1. MgO (magnesium monoxide) (Fm-3m, no. 225): DFT (r2SCAN) cell volume per atom 9.2 Å^3/atom; vs measured: volume 9.34 Å³/atom (diffraction)
2. Al2As5BIn2 (R3m, no. 160): DFT-PBEsol cell volume per atom 23.0 Å^3/atom
3. BiSr (Cmcm, no. 63), at 1.5 GPa: DFT-PBEsol cell volume per atom 34.3 Å^3/atom
4. HfS4Zr (Pc, no. 7): DFT-PBEsol cell volume per atom 19.3 Å^3/atom
5. ZrGeO4 (P-4m2): DFT-PBEsol cell volume per atom 10.6 Å^3/atom; vs measured: ZrGeO4 (I41/a): volume 10.41 Å³/atom (diffraction)
6. C2PbSi2Sn (Imm2, no. 44): DFT-PBE cell volume per atom 18.8 Å^3/atom
7. Sn2Zr (Fddd, no. 70): DFT-PBEsol cell volume per atom 22.4 Å^3/atom
8. AsCd2MgP (P3m1, no. 156): DFT (LDA) cell volume per atom 20.2 Å^3/atom